{"compound": "ordered VI₀.₇₅Br₁.₂₅", "space_group": "#8", "method": "LDA+U", "remark": "not the ground state; doubtful", "directionally averaged hole effective mass (harmonic mean) [m_0]": 3.687}
{"compound": "NiTa₂", "space_group": "#69", "method": "HSE06", "remark": "without LO-TO splitting", "top zone-centre optical mode [cm-1]": 218}
{"compound": "AuBi₂Ni", "space_group": "#164", "method": "PET-OMat-S (machine-learned potential)", "compression modulus [GPa]": 77}
{"compound": "AuCNO", "space_group": "#63", "method": "r2SCAN+D4", "static k value": 7.2}
{"compound": "MgCdSc8Zr2", "space_group": "I4/mmm", "method": "HISS", "calculated VBM–CBM gap [eV]": 0.00}
{"compound": "InGa5ScP7", "space_group": "R3m", "method": "GW (G0W0@r2SCAN)", "calculated VBM–CBM gap [eV]": 1.95}
{"compound": "IrMnNiTa", "space_group": "#47", "method": "PBEsol", "compression modulus [GPa]": 235}
{"compound": "Ga₂S₃ (gallium(III) sulfide)", "space_group": "#167", "method": "vdW-DF", "volume [A^3/atom]": 20.2, "observed": "Ga2S3 (Cc): volume = 21.34 Å³/atom (294 K, diffraction)"}
{"compound": "ordered InP₀.₄As₀.₄Sb₀.₂", "space_group": "#119", "method": "PET-OMat-S (machine-learned potential)", "volume [A^3/atom]": 29.6}
{"compound": "B2 ruthenium aluminide", "space_group": "#221", "method": "PBEsol+DMFT", "maximum dynamically screened moment of a d shell in the paramagnetic state [Bohr magnetons]": 0.137, "largest instantaneous d-electron local moment [Bohr magnetons]": 1.410, "quasiparticle mass enhancement": 1.211}
{"compound": "BrCl₃Cs₂F₂Se", "space_group": "#42", "method": "PBEsol", "remark": "doubtful", "directionally averaged hole effective mass (harmonic mean) [m_0]": 1.970}
{"compound": "chalcopyrite AgSe₂Tl", "system": "(100)-plane biaxial strain: -2.25%", "method": "AM05", "strain energy [meV per atom]": 2.937, "mean in-plane normal stress in the tension-positive convention [GPa]": -0.715}
{"compound": "Pt₂Se₄Te₂Ti", "space_group": "#164", "system": "[11-20] axis strained by +2%, remaining dimensions unchanged", "method": "r2SCAN+D3(BJ)", "remark": "without LO-TO splitting", "top zone-centre optical mode [cm-1]": 269}
{"compound": "Au₄Bi₃Ca₄Sb", "space_group": "#215", "method": "PBEsol", "volume [A^3/atom]": 26.3}
{"compound": "S₇SeSn₃Zr", "space_group": "#156", "method": "LDA", "calculated smallest valence-to-conduction band gap at the same k-point [eV]": 1.099}
{"compound": "Al₃V₂", "space_group": "#83", "method": "r²SCAN", "resistivity ρ at 300 K [μΩ cm]": 36.4}
{"compound": "ordered ThNBr₀.₇₅Cl₀.₂₅", "space_group": "#107", "method": "PBEsol", "compression modulus [GPa]": 69}
{"compound": "Ag₂CdGeTe₄", "space_group": "#82", "method": "HSEsol", "calculated VBM–CBM gap [eV]": 0.71}
{"compound": "Cl₂Se₂Ti", "space_group": "#2", "method": "HISS+SOC", "calculated VBM–CBM gap [eV]": 2.20}
{"compound": "AsNO", "space_group": "#81", "method": "PET-OMat-S (machine-learned potential)", "direction-averaged lattice contribution to the thermal conductivity at room temperature [W/(m K)]": 15.52, "lattice contribution to the thermal conductivity normal to the c axis at room temperature [W/(m K)]": 17.60, "lattice thermal conductivity in the c direction at room temperature [W/(m K)]": 11.37, "directionally averaged lattice thermal conductivity at room temperature without isotope scattering [W/(m K)]": 15.53}
{"compound": "Co₂CuHf", "space_group": "#123", "method": "PBEsol", "volume [A^3/atom]": 12.5}
{"compound": "AsBePSn", "space_group": "#24", "method": "r²SCAN", "effective mass of electrons [m_0]": 0.32}
{"compound": "Mn2CoAl", "space_group": "F-43m", "method": "N12", "remark": "doubtful", "volume [A^3/atom]": 11.1}
{"compound": "Ga₂NP", "space_group": "#156", "method": "PET-OMat-S (machine-learned potential)", "volume [A^3/atom]": 16.1}
{"compound": "AlBP₂", "space_group": "#156", "system": "-2% strain applied along the [11-20] axis", "method": "PBEsol", "volume [A^3/atom]": 15.5}
{"compound": "ZrCrN", "space_group": "P4/nmm", "method": "HSE06", "density of states within about 0.2 eV of the Fermi energy [states/eV per atom]": 0.377}
{"compound": "ordered In₀.₈Al₀.₂Sb", "space_group": "#44", "method": "r²SCAN", "effective mass of electrons [m_0]": 0.03}
{"compound": "SrPdZnGa2", "space_group": "I-4m2", "method": "vdW-DF-cx", "formation energy from the elements [eV/atom]": -0.58}
{"compound": "TaW₃", "space_group": "#63", "method": "PBEsol", "remark": "without LO-TO splitting", "top zone-centre optical mode [cm-1]": 216}
{"compound": "CaSnTe₂", "space_group": "#123", "method": "LDA", "remark": "doubtful: the gap is so narrow that the bands may be inverted", "effective mass of electrons [m_0]": 0.08}
{"compound": "InGa3N4", "space_group": "Amm2", "method": "r²SCAN", "calculated smallest valence-to-conduction band gap at the same k-point [eV]": 1.147, "observed": "InGa3N4 (alloy, P63mc): band gap = 2.55 eV (film, 105 nm, 295 K, optical transmission)"}
{"compound": "K4Ca2Cd2BiSb3", "space_group": "Fmm2", "method": "r²SCAN", "formation energy from the elements [eV/atom]": -0.77}